PBE0 run on Al2Ga3P3Sb2 [No. 44] finished: calculated band gap = 1.75 eV
OFR2 run on CuTi2V [No. 131], using the Ti2VAu cell parameters finished: calculated band gap = 0.00 eV
DFT-HSE06 run on AlV2 [No. 63], (010) biaxial strain, ε = +3% finished: calculated band gap = 0.00 eV
HISS run on Hg5S3Te2 [No. 119] finished: calculated band gap = 0.17 eV
DFT-PBEsol run on AgAuIn2Ni [No. 156] finished: calculated band gap = 0.00 eV
optPBE-vdW run on CuPdPtTa [No. 119] finished: calculated band gap = 0.00 eV
TASK run on AlBPSb [No. 156], (0001) biaxial strain, ε = -1% finished: calculated band gap = 1.07 eV
DFT-r2SCAN run on CrPbRu2 [No. 166], using the CrRu2Sn cell parameters finished: calculated band gap = 0.00 eV
DFT-HSE06 run on AgFeO6Sr2 [No. 148] finished: calculated band gap = 0.00 eV
WC run on IrPtRuV [No. 47] finished: calculated band gap = 0.00 eV
mTASK run on CuF3 [No. 12], (001) biaxial strain, ε = -2.4% finished: calculated band gap = 2.14 eV
DFT-HSE06 run on OY3 [No. 182] finished: calculated band gap = 0.00 eV
DFT-HSE06 run on BaF5Y [No. 123], (001) biaxial strain, ε = -1.5% finished: calculated band gap = 8.72 eV
DFT-HSE06 run on WRu3Si2 [P4/mmm] finished: calculated band gap = 0.00 eV
TASK run on AlBeGaSe4 [No. 82], (001) biaxial strain, ε = -0.8% finished: calculated band gap = 3.08 eV
vdW-DF-cx run on AlLaSi [No. 194], using the LaGaAl cell parameters finished: calculated band gap = 0.00 eV
DFT-HSE06 run on MgIn2Se4 [I-42m] finished: calculated band gap = 1.98 eV
DFT-HSE06 run on ZnSc2In [Pmmm] finished: calculated band gap = 0.00 eV
DD-r²SCANH run on LiAg3ZrSe4 [P-43m] finished: calculated band gap = 2.70 eV
v2-sregTM run on As2AuBaNi [No. 119] finished: calculated band gap = 0.00 eV
HSE06+D3(BJ) run on NbSe3TeW [No. 156] finished: calculated band gap = 0.00 eV
LDA+U+SOC run on In2Ni2Te [No. 187] finished: calculated band gap = 0.00 eV
HLE16 run on CdZnSi2P4 [I-4] finished: calculated band gap = 2.32 eV
DFT-HSE06 run on BiNaO6Ti2 [No. 146], using the NaBiHf2O6 cell parameters finished: calculated band gap = 4.18 eV; vs lab value: unstrained Bi0.5Na0.5TiO3 (rhombohedral perovskite, R3c): band gap = 3.3 eV